First-principles data

formula; space group; method; remark; result; observed
V₇CrFe₈Sb₈; F-43m, #216; r2SCAN meta-GGA; -; "maximum atomic magnetic moment μ_max 3.22 μB; saturation magnetisation μ_0M_s 0.03 T; absolute spin polarisation at the Fermi level 93 %"; -
La₃Pb; Pm-3m, #221; r²SCAN+rVV10; the magnetic order is undecided; "maximum atomic magnetic moment μ_max 0.19 μB; saturation magnetisation μ_0M_s 0.08 T; absolute spin polarisation at the Fermi level 11 %; energy by which FM order is favored over the best competing order 1.3 meV per magnetic atom"; -
La₄Ni₂HfTiO₁₂; P-1, #2; r²SCAN+U; -; "maximum atomic magnetic moment μ_max 1.66 μB; saturation magnetisation μ_0M_s 0.00 T; energy by which FM order is favored over the best competing order -66 meV per magnetic atom"; -
monoclinic Cr₃Te₄; -; r2SCAN meta-GGA; -; "maximum atomic magnetic moment μ_max 3.57 μB; saturation magnetisation μ_0M_s 0.66 T; absolute spin polarisation at the Fermi level 99 %; energy by which FM order is favored over the best competing order 30 meV per magnetic atom"; ordered moment = 2.68 μB (monoclinic, single crystal, for Cr, 3 K, field-dependent magnetization M(H)), saturation moment per atom = 0.986 μB (monoclinic)
MgVO₃; R3c, #161; r2SCAN meta-GGA; -; "maximum atomic magnetic moment μ_max 0.77 μB; saturation magnetisation μ_0M_s 0.24 T; energy by which FM order is favored over the best competing order 23.5 meV per magnetic atom"; -
ScMo(BO₃)₂; R-3, #148; r²SCAN+U; -; "maximum atomic magnetic moment μ_max 1.84 μB; saturation magnetisation μ_0M_s 0.00 T; energy by which FM order is favored over the best competing order -4 meV per magnetic atom"; -
Pa₃Ru₂RhSn₃; P-62m, #189; r2SCAN meta-GGA; -; "maximum atomic magnetic moment μ_max 0.33 μB; saturation magnetisation μ_0M_s 0.07 T; absolute spin polarisation at the Fermi level 78 %; energy by which FM order is favored over the best competing order 4 meV per magnetic atom"; -
CoFe₃S₄; I-42m, #121; r2SCAN meta-GGA; -; "maximum atomic magnetic moment μ_max 3.16 μB; saturation magnetisation μ_0M_s 0.08 T; absolute spin polarisation at the Fermi level 16 %"; -